With r2SCAN, from the optical spectrum, we obtain for Zr2CN in P63/mmc a Drude plasma frequency of 4.97 eV.
Calculations on Na4 Pd1 Sr1 in Cmcm with r2SCAN, from the optical spectrum yield a Drude plasma frequency of 3.98 eV.
With r2SCAN, from the optical spectrum, we obtain for 1T-tantalum diselenide in P-3m1 (wavelength: 633, thickness: 10) a Drude plasma frequency of 4.77 eV. Experimentally, TaSe2 (P63/mmc) has a plasma energy of 0.746 eV (single crystal, along c, polarised reflectivity).
With r2SCAN, from the optical spectrum, we obtain for Al2 N11 Zn1 Zr7 in P31m (wavelength: 555, thickness: 200) a Drude plasma frequency of 2.16 eV.
With PBEsol, from the optical spectrum, we obtain for Tb3PS2 in Immm (wavelength: 555, thickness: 200) a Drude plasma frequency of 5.71 eV.
Calculations on Bi2 Ca5 O5 in P4/mmm with r2SCAN, from the optical spectrum yield a Drude plasma frequency of 5.15 eV.
Calculations on Na1 S4 Sc3 in R-3m with r2SCAN+rVV10, from the optical spectrum yield a Drude plasma frequency of 3.55 eV.
Calculations on C1 Ca1 O3 Y3 in Pm-3m with r2SCAN, from the optical spectrum yield a Drude plasma frequency of 4.02 eV.